Calculated properties

formula & space group & system & measured & theory & remark & result \\
\hline
carbon dioxide phase III & - & at 6 GPa & - & HSE06+D3 & doubtful: two programs disagree under rVV10 & computed E_g 8.40 eV \\
tetragonal TiVSi & P4/nmm & - & - & PBEsol & - & lowest optical phonon frequency at Γ (imaginary shown as negative) 163.4 cm⁻¹ \\
tetragonal Ca2Rh & I4/mmm & - & - & PET-OMat-S (machine-learned potential) & - & Debye temperature (elastic) 217.5 K \\
Gd3RuO7 & Cmcm & -0.75% biaxial strain in the (010) plane & Gd3RuO7 (Cmcm): a = 10.643, b = 7.345, c = 7.38 Å (diffraction, on the paper's own axes) & PBEsol & - & a 10.49 Å; lattice parameter b 7.294 Å; c 7.321 Å; ρ 8.119 g/cm^3; average nearest-neighbor distance 2.077 Å; minimum distance from O to its nearest neighbors 1.940 Å \\
In3Ga5P5As3 & Pmm2 & - & - & PBEsol & - & photon energy at which the absorption coefficient reaches 10 μm⁻¹ 1.933 eV; power reflection coefficient at 589 nm 39.82 %; refractive index at a wavelength of 589 nm 4.294; extinction coefficient at 589 nm 0.718; extinction coefficient at 193 nm 2.608 \\
tetragonal TiCrN & P4/nmm & - & - & SevenNet-l3i5 (machine-learned potential) & - & volume 10.4 Å³ per atom \\
monoclinic NbSn3S5Se3 & Cm & - & - & optB88-vdW & - & computed E_g 0.00 eV \\
tetragonal calcium metaborate & I4/m & - & CaB2O4 (Pbcn): formation enthalpy = -2031 kJ/mol (298 K) & r2SCAN & - & formation energy from the elements -2.78 eV/atom \\
triclinic C18H12CuS12 & P-1 & - & - & SOGGA & doubtful: it includes the strain energy of another functional's geometry & formation energy from the elements 0.09 eV/atom \\
TaW5 & C2/m & - & - & HSE12s & - & volume 16.1 Å³ per atom \\
tetragonal MgTiZn & P4/nmm & - & - & PBEsol & - & C33 106.7 GPa; C44 60.76 GPa; Poisson's ratio from the Hill-averaged bulk and shear moduli 0.245; longitudinal wave speed c_L in a polycrystal 5.358 km s⁻¹; shear sound speed (polycrystalline) 3.115 km s⁻¹; Debye temperature (elastic) 398.3 K \\
trigonal Mo2ReS4Se2 & P3m1 & - & - & rVV10 & - & ρ 6.269 g/cm^3; average nearest-neighbor distance 2.482 Å; a 3.221 Å; c 19.58 Å; average of the 6 shortest interatomic distances from the Mo site 2.438 Å \\
orthorhombic IrCo2PdSi4 & Pmmm & - & - & PET-OMat-S (machine-learned potential) & - & formation energy from the elements -0.26 eV/atom \\
orthorhombic hafnium titanate & Cmmm & on the lattice of HfGeO4 & - & BEEF-vdW & - & Hill shear modulus 104.2 GPa; polycrystalline Young's modulus (Hill) 274.0 GPa; Poisson's ratio from the Hill-averaged bulk and shear moduli 0.315; longitudinal wave speed c_L in a polycrystal 7.370 km s⁻¹; shear sound speed (polycrystalline) 3.830 km s⁻¹ \\
hexagonal Fe6BSi2 & P-62m & +3% biaxial strain in the (0001) plane, other dimensions held & - & PBEsol & - & net magnetization 1.37 μB/atom \\
tetragonal Ti3NbCu2 & P4/mmm & - & - & HSE06 & doubtful: it includes the strain energy of another functional's geometry & formation energy from the elements 0.08 eV/atom \\
LaIrSbO6 & P-31m & - & - & r2SCAN & - & formation energy from the elements -1.99 eV/atom \\
tetragonal Ti8Ru3Pd & P4/mmm & - & - & r2SCAN & - & bulk elastic modulus 167 GPa \\
Mg3In2Ge3 & Immm & - & - & PET-OMAD-S (machine-learned potential) & without LO-TO splitting & highest Γ-point phonon frequency 241 cm⁻¹ \\
trigonal GaAl3AsSb3 & P3m1 & - & - & r²SCAN-L & doubtful: the k-mesh, or the interpolation on it, may be too coarse & DOS within ~0.2 eV of E_F 0.027 states/eV per atom \\
BaAu4Bi4 & I4/m & on the lattice of CaAu4Bi4 & - & HSEsol & - & DOS within ~0.2 eV of E_F 0.269 states/eV per atom \\
tetragonal Fe2Rh5Pt & I4/mmm & - & - & PBEsol & - & formation energy from the elements -0.07 eV/atom \\
rhombohedral ScBi2Se4 & R-3m & - & - & r²SCAN+rVV10 & - & volume 26.4 Å³ per atom \\
Au12Sn3Sb & Fmm2 & - & - & PBEsol & - & formation energy from the elements -0.05 eV/atom \\
UPdSb2 & P4/nmm & +3% biaxial strain in the (001) plane, other dimensions held & - & HSE06 & doubtful: the cells may be in different spin or electronic states, so their differences needn't come from the stated change & DOS within ~0.4 eV of E_F 0.478 states/eV per atom; max. atomic spin moment m_s 2.477 μ_B \\
InSn3 & I-42d & - & - & rVV10 & - & DOS within ~0.2 eV of E_F 0.450 states/eV per atom \\
trigonal Ta4V5 & P-3m1 & - & - & r2SCAN & - & volume 15.4 Å³ per atom \\
monoclinic Hf4N3 & C2/m & - & - & HSE06 & - & volume 13.2 Å³ per atom \\
Hf6RhPb2 & P-62m & +2% uniaxial strain along [0001] & - & PBEsol & - & computed E_g 0.00 eV \\
tetragonal YCu2O4 & I41/a & +1.5% biaxial strain in the (001) plane & - & r2SCAN & - & DOS within ~0.4 eV of E_F 0.232 states/eV per atom; spin polarization near the Fermi level 86.72 %; max. atomic spin moment m_s 0.326 μ_B; E_strain 3.930 meV/atom; direction-averaged in-plane stress σ_ip (positive for tension) 4.125 GPa \\
monoclinic KFeSe2 & C2/c & - & - & PBEsol & - & a 7.116 Å; lattice parameter b 11.52 Å; c 5.421 Å; ρ 4.097 g/cm^3; average nearest-neighbor distance 2.565 Å; β (conventional cell) 112.7 ° \\
Co3Al2 & P4/mmm & +1.5% biaxial strain in the (001) plane, other dimensions held & - & PBEsol+DMFT & - & largest long-lived d-shell local moment in the paramagnetic state 1.591 μ_B; instantaneous d-shell moment (maximum over sites) 1.876 μ_B \\